Within r2SCAN+rVV10, Sr₂ZnAs₂ (space group Ibam, No. 72) is found to have a formation energy of -1.16 eV per atom.
Within r2SCAN+U, Cu₃Co₂AlO₆ (space group P6₃/mcm, No. 193) is found to have a net magnetic moment μ of 0.00 μB per atom.
Within DFT-r2SCAN, Pd₂SeI₂ (space group P4₁2₁2, No. 92) is found to have a density ρ of 5.25 g/cc and an atomization energy per atom of 2.95 eV per atom.
yttrium tungstate (Y₂W₃O₁₂) (space group P1̄, No. 2) was studied in r2SCAN, from the elastic constants, where its polycrystalline longitudinal sound velocity equals 4.14 km/s, its transverse elastic wave velocity vt of the polycrystalline material equals 2.26 km/s and its elastic Debye temperature equals 308 K.
Within r2SCAN+U, CaCo₅O₁₀ (space group C2/c, No. 15) is found to have a bulk modulus of 69 GPa.
LiAu₂Ge (space group Fm3̄m, No. 225) was studied in DFT-r2SCAN, where its net magnetic moment μ equals 0.00 μB per atom.
Within PBE0, of the electrons alone, at long wavelengths, ordered Ba₀.₅Ca₀.₅O₂ (space group P1̄, No. 2) is found to have a birefringence of 0.099 and an optical refractive index of 1.754.
manganese aluminum oxide (MnAl₂O₄) (space group Pnma, No. 62) was studied in r2SCAN+U, where its shear modulus equals 71 GPa and its tensile modulus equals 185 GPa. When MnAl2O4 (Fd-3m) is measured, the shear modulus is 88.7 GPa (single crystal, Brillouin scattering).
Within DFT-r2SCAN, YBi7Au8O24 (space group Pm) is found to have a density ρ of 9.95 g/cc, an energy above the lowest-energy combination of other phases of 4 meV atom⁻¹ and an atomization energy per atom of 3.81 eV per atom.
Dy₆WO₁₂ (space group P2₁/c, No. 14) was studied in DFT-r2SCAN (remark: 4f moments left out), where its net magnetic moment μ equals 0.00 μB per atom.
NaPrSeS (space group P4/mmm, No. 123) was studied in r2SCAN+rVV10 (remark: 4f moments left out), where its net magnetic moment μ equals 0.00 μB per atom.
Within DFT-HSE06, MgSnVO₃F₃ (space group Pmn2₁, No. 31) is found to have a calculated energy gap of 2.73 eV.
Within DFT-HSE06, CsSr₂I₅ (space group Cmcm, No. 63) is found to have a calculated minimum direct band gap of 5.01 eV, a calculated electronic band gap Eg with SOC included of 4.68 eV, a density ρ of 3.85 g/cc and an energy above the lowest-energy combination of other phases of 5 meV atom⁻¹.
Within r2SCAN+rVV10, ScZr₅CuTe₂ (space group Amm2, No. 38) is found to have a density ρ of 7.07 g/cc, an energy above the lowest-energy combination of other phases of 8 meV atom⁻¹, an atomization energy per atom of 5.43 eV per atom and a density of states at the Fermi energy of 0.70 per eV per atom.
Li2Ag3 (space group I4/mmm) was studied in DFT-r2SCAN, where its density ρ equals 7.04 g/cc, its energy above the lowest-energy combination of other phases equals 21 meV atom⁻¹, its atomization energy per atom equals 2.48 eV per atom and its density of states at the Fermi energy equals 0.26 per eV per atom.
Within G₀W₀@r2SCAN, with spin-orbit coupling where it matters, at 300 K, HfGeSe₃ (space group Pnma, No. 62) is found to have a G0W0 electron density-of-states effective mass of 1.66 m_0.
the Sr₂GaGeO₆(210) surface (space group Fm3̄m, No. 225) was studied in r2SCAN+rVV10, where its surface energy equals 1.23 J/m².
V₂IClF₄ (space group Pmma, No. 51) was studied in r2SCAN+U+rVV10, where its shear modulus equals 18.3 GPa and its tensile modulus equals 46.6 GPa.
K23Bi9O24 (space group Cm) was studied in r2SCAN+rVV10, where its atomic volume equals 21.2 Å³ per atom.
Within DFT-HSE06, Th₄TiGe₄MoN₁₄ (space group P4̄, No. 81) is found to have an atomic volume of 14.2 Å³ per atom.
Within DFT-r2SCAN, Rb₂ZnAlAs₂Br (space group P3m1, No. 156) is found to have an aa component of the lattice thermal conductivity tensor at room temperature (BTE with r2SCAN force constants) of 2.18 W/m-K, a lattice thermal conductivity along the b axis at room temperature (BTE, r2SCAN) of 2.18 W/m-K, a c-axis lattice thermal conductivity at room temperature from the Boltzmann transport equation with r2SCAN of 0.98 W/m-K, a mean free path above which phonons carry half of the heat at room temperature (Boltzmann transport, r²SCAN) of 8.7 nm, an isotope-pure κph at room temperature, averaged over directions (BTE, r2SCAN) of 1.80 W/m-K and a 4-phonon to total scattering rate ratio τ_4ph⁻¹/τ_tot⁻¹ for heat-carrying modes at room temperature (r2SCAN) of 14 %.
Pb3Sb8S15 (space group C2/c) was studied in r2SCAN+rVV10, where its interband spacing to the next-higher band at the electron band edge equals 0.32 eV, its smallest separation ΔE_min to the next band for near-edge hole states equals 0.00 eV, its mh* along the lightest direction equals 0.99 m_0, its highest hole effective mass in any crystal direction equals 7.37 m_0, its splitting between the spin-up and spin-down valence band maxima equals 0.00 eV and its vertical energy spacing from the valence band edge to the next band below equals 0.08 eV.
LaAg₈In₄ (space group I4/mcm, No. 140) was studied in DFT-r2SCAN, where its lowest optical phonon frequency equals 38 cm⁻¹, its highest zone-centre vibrational wavenumber excluding the longitudinal-optical (LO) shift equals 190 cm⁻¹ and its in-phase vibration frequency of La and its periodic replicas equals 50 cm⁻¹.
ZnSiCO (space group R3m, No. 160) was studied in DFT-r2SCAN, where its density ρ equals 4.66 g/cc, its energy above the lowest-energy combination of other phases equals 166 meV atom⁻¹ and its atomization energy per atom equals 5.19 eV per atom.
pyrite-type nickel difluoride was studied in DFT-HSE06, where its calculated energy gap equals 5.92 eV. As measured, NiF2 (P42/mnm) has a band gap of 9.0 eV.
PbBi₆S₄ (space group R3̄m, No. 166) was studied in r2SCAN, with independent particles, where its optical constant k of the film at 365 nm equals 3.69 and its n_film(365 nm) equals 3.42.
Sc₃C₄ (space group Immm, No. 71) was studied in DFT-r2SCAN, where its atomic volume equals 12.1 Å³ per atom.
The (0001) surface of Li8Sb (space group P-3m1) was studied in DFT-r2SCAN, where its surface energy equals 0.49 J/m².
Within DFT-r2SCAN, Ba2Au3Zn (space group Fmmm) is found to have a shear modulus of 14 GPa and a tensile modulus of 38 GPa.
ordered Ge₀.₇₅Si₀.₂₅S₂ (space group P4̄, No. 81) was studied in DFT-HSE06, where its valence-band Nv*K* at the HSE06 level equals 1.2, its smallest eigenvalue of the HSE06 hole effective mass tensor equals 1.14 m_0, its HSE06 hole effective mass along the heaviest direction equals 1.43 m_0, its min[E_VB1(k) − E_VB2(k)] for the top two valence bands near the VBM (HSE06) equals 0.05 eV, its assured Nv*K* for holes (HSE06) equals 1.0 and its assured DOS mass md* for holes from HSE06 equals 0.91 m_0.
Within Boltzmann equation in PET-OMat, on a structure that the potential relaxed and DFT didn't, LiFe₂Rh₃O₈ (space group P4₃32, No. 212) (temperature: 300, grain: 50) is found to have an orientationally averaged κph at room temperature from the BTE with MLIP force constants of 13.58 W/m-K, a largest eigenvalue of the κl tensor at room temperature (MLIP + BTE) of 13.58 W/m-K, a κL along the lowest-κ direction at room temperature (MLIP, BTE) of 13.58 W/m-K, a highest-to-lowest directional ratio of lattice thermal conductivity κl at room temperature obtained by solving the BTE with a machine learning potential (MLP) of 1.00, an orientation-averaged phonon thermal conductivity at room temperature excluding phonon-isotope scattering (BTE with MLIP force constants) of 13.60 W/m-K and a MLIP-predicted mean relative line width of the phonon modes at room temperature from the Peierls-Boltzmann equation of 1.72 %.
RbCrTiV₂O₈ (space group Cm, No. 8) was studied in r2SCAN+U, where its atomic volume equals 11.5 Å³ per atom.